Simulation summary

Crystal; Space group; System; Functional; Remark; Result; measured
InGa₂AlO₆; R3; under uniaxial strain of -1% in the [112̄0] direction; GGA-PBEsol; -; electron effective mass 0.25 m_e; -
GeGa2Te4; R3m; -; rVV10; -; "density 6.005 g/cm³; mean distance to the nearest neighbour 2.840 Å; lattice constant a 4.146 Å; lattice constant c 40.26 Å; mean distance from the Ga site to its 6 nearest neighbours 2.927 Å"; -
In₄Al₂As₃Sb₃; P3m1; under uniaxial strain of +0.8% in the [112̄0] direction; PET-OMat-S (machine-learned potential); -; "energy relative to the unstrained cell 0.348 meV/atom; uniaxial stress, positive in tension 0.473 GPa"; -
ZrNBr (zirconium nitride bromide); -; 2D form, in-plane εxx = εyy = +2%; DFT-LDA; -; "mean distance to the nearest neighbour 2.337 Å; height between the outermost atoms 5.777 Å; shortest distance from Br to its first shell of neighbours 2.739 Å; longest distance from Br to its first shell of neighbours 2.739 Å"; -
Nb5Al2C3; R-3m; +2.25% biaxial strain in the (0001) plane; GGA-PBEsol; -; "density of states within about 0.2 eV of the Fermi level 0.358 states/eV per atom; mean in-plane stress, positive in tension 7.631 GPa"; -
HfPtS₂Se₂; P2/m; -; optB88-vdW; -; electron effective mass 0.41 m_e; -
CsKAgScCl₆; F4̄3m; -; r²SCAN; -; formation energy -2.0 eV/atom; -
orthorhombic tridymite (SiO2); C2221; -; rigid-ion Morse (force field); -; volume 15 Å³/atom; volume 15.08 Å³/atom (diffraction)
Sn₅ZrMn₄O₁₅; Cmm2; -; r²SCAN; -; largest spin moment on one atom 3.760 μB; -
RuNbO₄; Cmmm; shear strain of +0.75% between the [001] and [010] directions; AM05; -; calculated band gap 0.0 eV; -
Mg₂Hg₂Se₃Te; Cm; -; GGA-PBE; without LO-TO splitting; highest zone-center phonon 274 cm-1; -
CsNaF₂; R3̄m; +0.5% biaxial strain parallel to (0001); r²SCAN; -; electron effective mass 0.45 m_e; -
Si5GeN8; Cc; -1% biaxial strain in the (001) plane; GGA-PBEsol; -; volume 11 Å³/atom; -
defect chalcopyrite HgGa2S4; I-4; -; AM05; doubtful: it includes the strain energy of another functional's geometry; formation energy -0.5 eV/atom; -
InGa₄AlP₆; R3; -; GW (G0W0@PBEsol); -; calculated band gap 2.1 eV; -
ScInO3; P63/mmc; at 4.5 GPa; GGA-PBEsol; -; change in volume -2.557 %; -
GaAlN₂; P3m1; -2% biaxial strain parallel to (0001); GGA-PBE; -; calculated smallest direct gap 2.897 eV; -
KVAl10O17; Cm; -; r²SCAN; -; largest spin moment on one atom 1.840 μB; -
SnSi2Ge3; I-4m2; +3% biaxial strain in the (001) plane; GGA-PBE; -; mean in-plane stress, positive in tension 3.035 GPa; -
TiTaRuCo5; Pmm2; +2% biaxial strain in the (100) plane, other dimensions held; r²SCAN; -; "density of states within about 0.2 eV of the Fermi level 1.003 states/eV per atom; energy relative to the unstrained cell 15.69 meV/atom; mean in-plane stress, positive in tension 10.41 GPa"; -
ZrTi3N4; Pm-3m; -; MACE-MPA-0 (machine-learned potential); -; volume 10 Å³/atom; -
PtNi₂Fe₃; P3m1; -; PET-OMat-S (machine-learned potential); -; volume 12 Å³/atom; -
SrAg5; P6/mmm; -; GGA-PBEsol; -; formation energy -0.2 eV/atom; -
FeNi₂O₄; Fd3̄m; +1.6% biaxial (001) strain at constant perpendicular cell length; GGA-PBE; doubtful; calculated band gap 0.0 eV; -
rock salt indium mononitride; -; -; DFT-LDA; -; volume 12 Å³/atom; InN (P63mc): volume 15.39 Å³/atom (diffraction)
SrZnOTe; Cmcm; -; SevenNet-l3i5 (machine-learned potential); without LO-TO splitting; highest zone-center phonon 553 cm-1; -
TiTa₂NbCo₈; P3m1; -; r²SCAN; doubtful; magnetic moment 0.7 μB/atom; -
HfZrO₄ (hafnium zirconate); Pc; under uniaxial strain of +0.75% in the [001] direction; HSE06@PBE; -; calculated band gap 5.7 eV; -
Li₂VSe₂; P4̄m2; shear strain of +6.75% between the [001] and [100] directions; GGA-PBEsol; -; "mean distance to the nearest neighbour 2.521 Å; shortest distance from Se to its first shell of neighbours 2.499 Å; longest distance from Se to its first shell of neighbours 2.623 Å"; -
HfNbC₂; P4/mmm; -; GGA-PBE; -; "lattice constant a 3.232 Å; lattice constant c 4.547 Å; density 10.33 g/cm³; mean distance to the nearest neighbour 2.273 Å"; -
MgAg₂; Immm; under uniaxial strain of -2.25% in the [001] direction; GGA-PBEsol; -; calculated band gap 0.0 eV; -
Rb₂Co₆O₇; Pnnm; -; PBE+U; -; magnetic moment 0.0 μB/atom; -